La2Br4ICl (space group Amm2); r²SCAN; lattice constant a 9.354 Å; lattice constant b 4.276 Å; lattice constant c 13.53 Å; density 4.665 g/cm³; mean distance to the nearest neighbour 3.038 Å; shortest distance from Cl to its first shell of neighbours 2.823 Å
VSi2 (vanadium disilicide) (space group Cmcm), in the TiSi2 lattice; HSE06 (remark: without LO-TO splitting); highest zone-center phonon frequency 405 cm-1
Zr-Sc-Cd compound Zr3ScCd4 (space group I4mm); rVV10; density of states within about 0.2 eV of the Fermi level 0.617 states/eV per atom
ordered Mg0.4Cd0.2Zn0.4O (space group R3m); GGA-PBEsol; elastic Debye temperature 388.4 K
In2AlBP4 (space group Amm2); HSE06 (remark: without LO-TO splitting); highest zone-center phonon frequency 605 cm-1
CaNiCN (space group P4/nmm); SCAN; density of states within about 0.2 eV of the Fermi level 0.305 states/eV per atom
beryllium zinc lead telluride (BeZn2PbTe4) (space group P-42m); GGA-PBEsol; density of states within about 0.2 eV of the Fermi level 0.073 states/eV per atom
Ta-Zn-Al compound TaZn2Al (space group P4/mmm); HSE06; lowest optical phonon at the zone centre (negative if imaginary) 151.3 cm⁻¹
SrAu2Sn (space group R-3m); r²SCAN; density of states within about 0.2 eV of the Fermi level 0.353 states/eV per atom; mean Fermi velocity 9.286 10⁵ m/s; Drude plasma energy (mean over directions) 5.577 eV; Drude plasma energy (in the basal plane) 6.656 eV; resistivity times mean free path, ρλ (mean over directions) 15.83 10⁻¹⁶ Ω m²; resistivity times mean free path, ρλ (in the basal plane) 11.26 10⁻¹⁶ Ω m²
lithium lanthanum aluminum oxide (Li2LaAlO4) (space group I-42m); MACE-MPA-0 (machine-learned potential); lowest optical phonon at the zone centre (negative if imaginary) 153.4 cm⁻¹
calcium germanide (CaGe) (space group Cmcm), ε_biax = +3% in the (001) plane; LDA; lowest optical phonon at the zone centre (negative if imaginary) 80.31 cm⁻¹
niobium selenide (Nb2Se) (space group P4/nmm); SCAN+rVV10; volume 19 Å³/atom; vs measured: Nb2Se (C2/m): volume = 18.51 Å³/atom (diffraction)
ordered RbAuSe0.5Te0.25S0.25 (space group Imm2); HISS; volume 34 Å³/atom
bismuth molybdenum nitride (BiMoN3) (space group Cmcm), ε_biax = -2% in the (001) plane; r²SCAN; energy relative to the unstrained cell 8.643 meV/atom; mean in-plane stress, positive in tension -5.096 GPa
Hf3S3Se2Te (space group P3m1); rVV10; bulk modulus 36 GPa
CuAgAl2C2O2Cl8 (space group P1), under uniaxial strain of +1.5% in the [010] direction, other dimensions fixed; HSE06+D3(BJ); calculated band gap 5.4 eV
Zr-Pt-Pd-In compound ZrPtPdIn (space group F-43m); HSE06; bulk modulus 165 GPa
beta-Cu2HgI4 (space group I-42m), -3% uniaxial strain along [001]; RS-DDH; calculated band gap 2.1 eV; vs measured: Cu2HgI4 (I-42m): band gap = 1.96 eV (film, optical measurement)
Ba2NbSnO6 (space group Fm-3m); r²SCAN; lowest optical phonon at the zone centre (negative if imaginary) -94.74 cm⁻¹
Ti2CB (space group P-3m1); SCAN+rVV10 (remark: doubtful: it includes the strain energy of another functional's geometry); formation energy -0.7 eV/atom
InGa6P4Sb3 (space group Cm); GGA-PBEsol; volume 24 Å³/atom
ZnTe (zinc telluride) (space group P6_422), ε_biax = -1.2% in the (11-20) plane; WC; energy relative to the unstrained cell 2.724 meV/atom; mean in-plane stress, positive in tension -1.438 GPa
Ru-Ga compound Ru2Ga3 (space group I4/mmm), in the Ru2Al3 lattice; GGA-PBEsol; density of states within about 0.2 eV of the Fermi level 0.455 states/eV per atom; Drude plasma energy (mean over directions) 4.524 eV; Drude plasma energy (in the basal plane) 4.864 eV; Drude plasma energy (along c) 3.750 eV; resistivity times mean free path, ρλ (mean over directions) 13.29 10⁻¹⁶ Ω m²; resistivity times mean free path, ρλ (in the basal plane) 11.72 10⁻¹⁶ Ω m²
ordered Hg0.5Zn0.5Se0.5Te0.5 (space group R3m); SevenNet-l3i5+D3(BJ) (machine-learned potential); lowest optical phonon at the zone centre (negative if imaginary) 17.20 cm⁻¹